DFT results

In the lab, CuBiSCl2 (Cmcm) shows a band gap of 1.25 eV (orthorhombic Cmcm, powder, UV-vis-NIR diffuse reflectance). Within r2SCAN+rVV10, CuBiSCl2 (No. 63) is found to have a theoretical widest band gap in the vicinity of the Fermi level of 0.843 eV and a theoretical E_gap (HOMO-LUMO) of 0.843 eV.

Within r2SCAN, a Ba dopant on a Cs site in CsCd4As3 (No. 123) (substitution level 1/4) is found to have a theoretical widest band gap in the vicinity of the Fermi level of 0.346 eV and a theoretical E_gap (HOMO-LUMO) of 0.000 eV.

P substituting for O (site 3 of 3) in alpha-CdSO4 (Pmn21) (1 in 16) was studied in PBE+D3, where its theoretical widest band gap in the vicinity of the Fermi level equals 1.174 eV and its theoretical E_gap (HOMO-LUMO) equals 1.174 eV.

Experimentally, Mg0.5Zn0.5O (alloy) has a band gap of 4.5 eV (film). Neutral antisite Mg on the Zn sublattice in ordered Mg0.5Zn0.5O (No. 156) (supercell of 36 atoms) was studied in HSE06, where its theoretical widest band gap in the vicinity of the Fermi level equals 3.688 eV and its theoretical E_gap (HOMO-LUMO) equals 3.688 eV.

Within PBE, ordered Zn0.25Cd0.75S (No. 215) is found to have a theoretical widest band gap in the vicinity of the Fermi level of 1.207 eV and a theoretical E_gap (HOMO-LUMO) of 1.207 eV.

When undoped BaZr0.5Ti0.5O3 (alloy, Pm-3m) is measured, the band gap is 3.3 eV (diffuse reflectance). Within r2SCAN, a neutral vacant Zr site in ordered BaZr0.5Ti0.5O3 (No. 225) (supercell of 40 atoms) (remark: doubtful: the moment doesn't fit the electron count, so bands are partly filled on this k-mesh) is found to have a theoretical widest band gap in the vicinity of the Fermi level of 2.365 eV and a theoretical E_gap (HOMO-LUMO) of 0.000 eV.

A neutral O interstitial in MgInAlO4 (No. 74) (supercell of 28 atoms) was studied in PBE+D3(BJ), where its theoretical widest band gap in the vicinity of the Fermi level equals 2.551 eV and its theoretical E_gap (HOMO-LUMO) equals 2.551 eV.

Measurements on undoped ZnIn2S4 (Fd-3m) find a band gap of 2.0 eV (powder, UV-vis absorption edge). Within LDA, a neutral vacant In site in ZnIn2S4 (No. 227) (supercell of 28 atoms) is found to have a theoretical widest band gap in the vicinity of the Fermi level of 1.126 eV and a theoretical E_gap (HOMO-LUMO) of 0.000 eV.

Zr substituting for In (site 1 of 2) in In2GaAl3N6 (Cm) (1 in 6) was studied in LDA, where its theoretical widest band gap in the vicinity of the Fermi level equals 1.748 eV and its theoretical E_gap (HOMO-LUMO) equals 0.000 eV.

Within HSE06@PBE, a neutral vacant S site in a sheet of ordered Sn0.5Ge0.5S2 (supercell of 24 atoms) is found to have a theoretical widest band gap in the vicinity of the Fermi level of 1.385 eV and a theoretical E_gap (HOMO-LUMO) of 1.385 eV.

Within rev-vdW-DF2, a neutral S-on-Te antisite in WMoS3Te (P3m1) (24-atom cell) is found to have a theoretical widest band gap in the vicinity of the Fermi level of 0.638 eV and a theoretical E_gap (HOMO-LUMO) of 0.638 eV.

Experiment gives undoped CrVO4 (orthorhombic CrVO4-type (phase III), Cmcm) a band gap of 2.62 eV (powder, 300 K, optical absorption). Within PBE, a Mo dopant on a vanadium site in orthorhombic CrVO4 (16.7% Mo-doped) (remark: doubtful: the moment doesn't fit the electron count, so bands are partly filled on this k-mesh) is found to have a theoretical widest band gap in the vicinity of the Fermi level of 0.525 eV and a theoretical E_gap (HOMO-LUMO) of 0.000 eV.

Measurements on GaAs0.75P0.25 (alloy, F-43m) find a band gap of 1.72 eV (film, photoluminescence). Within HSE06@PBE, neutral antisite As on the P sublattice in ordered GaAs0.75P0.25 (No. 215) (supercell of 32 atoms) is found to have a theoretical widest band gap in the vicinity of the Fermi level of 1.562 eV and a theoretical E_gap (HOMO-LUMO) of 1.562 eV.

As measured, undoped AlN (zinc blende, F-43m) has a band gap of 5.34 eV (indirect). A neutral vacant N site in cubic AlN (No. 216) (supercell of 54 atoms) was studied in r2SCAN+rVV10, where its theoretical widest band gap in the vicinity of the Fermi level equals 2.905 eV and its theoretical E_gap (HOMO-LUMO) equals 0.000 eV.

Within PBE, a Cd dopant on an Au site in AuAlS2 (No. 194) (12.5% Cd-doped) is found to have a theoretical widest band gap in the vicinity of the Fermi level of 1.037 eV and a theoretical E_gap (HOMO-LUMO) of 0.000 eV.

Within mBJ, Li2H2SeO5 (No. 4) is found to have a theoretical widest band gap in the vicinity of the Fermi level of 6.981 eV and a theoretical E_gap (HOMO-LUMO) of 6.981 eV.